DFT results

Formula; Space group; Case; experiment; Method; Remark; Result
Al2 N1 P1; P3m1; 4.5 GPa; -; DFT (PBEsol); -; volume 14.4 Å³/atom
Ca2 Si3; C2/m; -; -; r2SCAN meta-GGA; -; formation enthalpy -0.15 eV per atom
Bi1 F1 Te1; P3m1; -; -; r²SCAN+rVV10; -; calculated direct gap E_g,dir 1.435 eV
Ag2 Zn1; Fmmm; -; -; HSE06 hybrid DFT; -; volume 16.6 Å³/atom
Al1 La1 Pt2; R-3m; -; -; HSE06 hybrid DFT; -; "electronic density of states near the Fermi level (within about 0.2 eV) 0.469 states/eV per atom; average band velocity magnitude at E_F 6.123 10⁵ m/s"
Pd2 Tl3; P-3m1; -2.4% biaxial strain parallel to (10-10); -; PET-OMat-S (machine-learned potential); without LO-TO splitting; ω_max(Γ) 156 cm^-1
Nb1 Sb1 Zr1; I4/mmm; -1% biaxial strain parallel to (100); -; HSE06 hybrid DFT; -; volume 20.8 Å³/atom
In1 Sc2 Zr1; P4/mmm; -2% biaxial strain parallel to (001); -; DFT (PBEsol); doubtful; strain-induced change in total energy 3.954 meV atom⁻¹
Al1 B2 N3; P3m1; under uniaxial strain of +1% in the [11-20] direction, other dimensions fixed; -; optPBE-vdW; -; "strain-induced change in total energy 1.116 meV atom⁻¹; longitudinal stress in uniaxial tension (+) or compression (−) 5.014 GPa"
Na2 O2 Sr1; P-3m1; -; -; B1WC; -; calculated electronic band gap 4.03 eV
chalcopyrite AgAlSe2; -; +1% uniaxial strain parallel to [100]; unstrained AgAlSe2 (I-42d): band gap = 2.7 eV (powder, diffuse reflectance); HSE06 hybrid DFT; -; calculated electronic band gap 2.31 eV
Al3 Cu1 Rh2; P3m1; -; -; PET-MAD-S 1.6 (machine-learned potential); -; minimum optical phonon frequency ω_min at the Γ point (imaginary modes negative) 71.68 cm^-1
Au1 Cu1; Pmmn; -; Au1 Cu1 (fcc, Fm-3m): Young's modulus = 102.97 GPa (polycrystal); PET-OMAD-S (machine-learned potential); -; "G_Hill 30.53 GPa; E_VRH 85.94 GPa; Poisson's ratio (Hill) 0.408; longitudinal sound velocity v_l (polycrystalline) 3.597 km s⁻¹; transverse wave speed c_T in a polycrystalline solid 1.421 km s⁻¹; θ_D^el 197.5 K"
Ca3 Ga1 In2; Cmmm; -; -; r²SCAN+rVV10; -; formation enthalpy -0.54 eV per atom
P1 Sc2 Se1; P63/mmc; -; -; DFT (PBEsol); -; B_0 98 GPa
C1 Ti1 Zr2; P-6m2; -; -; r2SCAN meta-GGA; -; volume 17.2 Å³/atom
C1 Hf3 N3 V1; Pmmm; -; -; PBEsol+SOC; -; magnitude of the largest atomic orbital magnetic moment 0.021 Bohr magnetons
As1 Ba1 O6 Ru1; P312; -; -; GAM; not the ground state; maximum site-projected spin moment 2.003 Bohr magnetons
In2 Li1 Pt1; Fm-3m; -; -; r2SCAN meta-GGA; -; volume 17.5 Å³/atom
MgSiO3 post-perovskite; Cmcm; under uniaxial strain of +2% in the [010] direction, other dimensions fixed; unstrained MgSiO3 (R-3): highest zone-centre phonon = 802 cm⁻¹ (powder, 293 K, Raman spectroscopy); r2SCAN meta-GGA; without LO-TO splitting; ω_max(Γ) 819 cm^-1
LaNiCuGa; R3m; +3% uniaxial strain along [1-100], other dimensions held; -; r²SCAN+rVV10; -; "electronic density of states near the Fermi level (within about 0.2 eV) 0.672 states/eV per atom; average band velocity magnitude at E_F 4.020 10⁵ m/s; strain-induced change in total energy 8.043 meV atom⁻¹; longitudinal stress in uniaxial tension (+) or compression (−) 4.406 GPa"
Mo3 S7 Sn1 Te1; P3m1; +0.5% uniaxial strain parallel to [1-100]; -; r²SCAN+D3(BJ); without LO-TO splitting; ω_max(Γ) 447 cm^-1
Ge1 In1 Sb2; R-3m; -; -; BEEF-vdW; -; volume 27.6 Å³/atom
As1 O1 Y1 Zn1; R-3m; -; -; DFT (PBEsol); -; "stiffness matrix element C13 54.70 GPa; stiffness matrix element C33 182.1 GPa; stiffness matrix element C44 47.29 GPa; Poisson's ratio (Hill) 0.272; longitudinal sound velocity v_l (polycrystalline) 5.333 km s⁻¹; transverse wave speed c_T in a polycrystalline solid 2.983 km s⁻¹"
CsK2Cu3As2; R-3m; at 4 GPa; -; HSE06 hybrid DFT; -; calculated direct gap E_g,dir 1.756 eV
Cd3 Hg1 S2 Se2; Pmm2; at the lattice parameters of HgMg3S2Se2; -; r2SCAN meta-GGA; -; calculated direct gap E_g,dir 0.885 eV
FeMn4Ge3; P4/mmm; -; -; r2SCAN meta-GGA; doubtful; formation enthalpy 0.02 eV per atom
Rb2Na4Ag2S3O; Pm; -; -; r2SCAN meta-GGA; -; static k value 8.7
PbGaAlTe4; P4/nbm; -; -; r2SCAN meta-GGA; -; direction-averaged hole mass m_h (harmonic mean) 0.572 m_e
Hg4 Se5 Sn1; I4/mmm; -; -; DFT-LDA; -; formation enthalpy -0.20 eV per atom
Cu2 Sb1; Fm-3m; -; -; WC; -; "electronic density of states near the Fermi level (within about 0.2 eV) 0.369 states/eV per atom; average band velocity magnitude at E_F 9.179 10⁵ m/s"
Br1 Cs2 F5 K1 Mo1; I4mm; -1.5% biaxial strain parallel to (001); -; CHGNet 0.3.0+D3(BJ) (machine-learned potential); -; volume 23.1 Å³/atom